Calculated properties

ZnV₂O₆ (zinc metavanadate) (C2), -2% uniaxial strain along [100]
functional: PET-OMat-S (machine-learned potential)
mean atomic volume: 14.2 Å^3/atom
expt.: unstrained ZnV2O6 (C2): volume 11.07 Å³/atom (diffraction)

ZnPt₂Fe (P4/mmm)
functional: DFT-LDA
density of electronic states g(E) within roughly 0.2 eV on either side of the Fermi level: 0.498 states/eV per atom
average Fermi velocity: 5.368 10⁵ m/s
degree of spin polarisation around EF: -37.41 %
maximum site-projected spin moment: 2.838 μB
mL (most magnetic element): 0.094 μB

Cs₂H₂Te (C2/c), +2% biaxial strain in the (010) plane
functional: r2SCAN+rVV10
calculated band gap Eg: 3.01 eV

SiO2 (Cc)
functional: non-SCC DFTB (tight binding)
mean atomic volume: 14.3 Å^3/atom
expt.: volume 14.65 Å³/atom (diffraction)